First-principles data

Q: What does PBEsol give for the platinum manganese selenide PtMnSe₄ (P2/m) (remark: not the ground state)?
A: The largest spin moment on one atom is 3.018 μB.

Q: What does HSE06 give for the copper chromium oxide CuCrO₂ (Cmcm)?
A: The largest spin moment on one atom is 2.843 μB.
Measurements on CuCrO2 (R-3m) find an ordered moment of 2.8 μB (single crystal, for Cr, 5 K, neutron diffraction).

Task: estimate the HISS result for Li2ReCl6 (R-3).
Answer: largest spin moment on one atom 2.215 μB

Q: What does TASK give for FeInB₂O₆ (R3̄) (-2% uniaxial deformation along [112̄0]) (remark: not the ground state)?
A: The largest spin moment on one atom is 4.316 μB.